First-principles data

NaAlMo2O8 in P2
functional: GGA-PBE
remark: without LO-TO splitting
top zone-centre optical mode: 869 cm-1

zinc-blende GaP in F-43m, +2.4% biaxial strain in the (001) plane
functional: PBE+D3
remark: without LO-TO splitting
top zone-centre optical mode: 348 cm-1
experiment: unstrained GaP (F-43m): highest zone-centre phonon = 364.2 cm⁻¹ (far-infrared ellipsometry)

AgAlGe2O6 in R-3
functional: SevenNet-0 (machine-learned potential)
remark: without LO-TO splitting
top zone-centre optical mode: 611 cm-1

TlGaP<sub>2</sub> in R3m, at the lattice parameters of TlInP<sub>2</sub>
functional: GGA-PBEsol
remark: without LO-TO splitting
top zone-centre optical mode: 292 cm-1

PbMg<sub>3</sub>Se<sub>2</sub>Te<sub>2</sub> in Pm
functional: SevenNet-l3i5 (machine-learned potential)
remark: without LO-TO splitting
top zone-centre optical mode: 274 cm-1

CdHgSSe in P3m1
functional: GGA-PBEsol
remark: without LO-TO splitting
top zone-centre optical mode: 256 cm-1

Co4Ag in C2
functional: PET-OMat-S (machine-learned potential)
remark: without LO-TO splitting
top zone-centre optical mode: 275 cm-1

Si<sub>2</sub>GeSn in P3m1, under biaxial strain of -1% in the (0001) plane
functional: GFN1-xTB (tight binding)
remark: without LO-TO splitting
top zone-centre optical mode: 372 cm-1

Fe<sub>7</sub>Al<sub>2</sub>Ga<sub>2</sub> in P-6m2
functional: MACE-MPA-0 (machine-learned potential)
remark: without LO-TO splitting
top zone-centre optical mode: 384 cm-1

Sc5YN6 in P4/mmm
functional: GGA-PBEsol
remark: without LO-TO splitting
top zone-centre optical mode: 609 cm-1

Zr<sub>3</sub>CN<sub>2</sub> in P-3m1
functional: MACE-MPA-0 (machine-learned potential)
remark: without LO-TO splitting
top zone-centre optical mode: 548 cm-1

Co<sub>6</sub>RuPtC<sub>2</sub> in P4/mmm
functional: MACE-MPA-0 (machine-learned potential)
remark: without LO-TO splitting
top zone-centre optical mode: 572 cm-1

SnO in Pmn2<sub>1</sub>, +1% biaxial strain parallel to (010), zero out-of-plane strain
functional: PBE+D3(BJ)
remark: without LO-TO splitting
top zone-centre optical mode: 467 cm-1

L10 FePt in P4/mmm
functional: GGA-PBEsol
remark: without LO-TO splitting
top zone-centre optical mode: 239 cm-1

SnSiC<sub>2</sub> in R3m
functional: PET-OMat-S (machine-learned potential)
remark: without LO-TO splitting
top zone-centre optical mode: 783 cm-1

VNbCN in P-6m2
functional: PET-MAD-S 1.6 (machine-learned potential)
remark: without LO-TO splitting
top zone-centre optical mode: 704 cm-1

alpha-GeTe in R3m, under biaxial strain of +0.8% in the (11-20) plane
functional: GGA-PBEsol
remark: without LO-TO splitting
top zone-centre optical mode: 127 cm-1
experiment: unstrained GeTe (rhombohedral, R3m): highest zone-centre phonon = 122 cm⁻¹ (A1 mode, Raman)

Cu2O in Pn-3m, +3% uniaxial strain along [111]
functional: PBE+D3
remark: without LO-TO splitting
top zone-centre optical mode: 652 cm-1
experiment: unstrained Cu2O (cuprite, Pn-3m): highest zone-centre phonon = 605 cm⁻¹ (single crystal, infrared reflectance with Kramers-Kronig transformation)

HgCdSeTe in R3m
functional: GGA-PBEsol
remark: without LO-TO splitting
top zone-centre optical mode: 160 cm-1

Pd<sub>3</sub>P<sub>2</sub>S<sub>8</sub> in P-3m1, uniaxial strain ε = -1.5% along [1-100]
functional: PBE+D3(BJ)
remark: without LO-TO splitting
top zone-centre optical mode: 701 cm-1
experiment: unstrained Pd3P2S8 (P-3m1): highest zone-centre phonon = 720 cm⁻¹ (Raman)

InAs, under biaxial strain of +2.25% in the (110) plane
functional: GGA-PBE
remark: without LO-TO splitting
top zone-centre optical mode: 196 cm-1
experiment: unstrained InAs (zinc blende, F-43m): highest zone-centre phonon = 218.7 cm⁻¹ (300 K, micro-Raman backscattering)

HgBr in I4/mmm
functional: rev-vdW-DF2
remark: without LO-TO splitting
top zone-centre optical mode: 199 cm-1
experiment: highest zone-centre phonon = 221 cm⁻¹ (tetragonal, Raman spectroscopy)

ε-Ti2N in P42/mnm
functional: GGA-PBE
remark: without LO-TO splitting
top zone-centre optical mode: 628 cm-1

PbFCl-type YOCl
functional: r²SCAN
remark: without LO-TO splitting
top zone-centre optical mode: 524 cm-1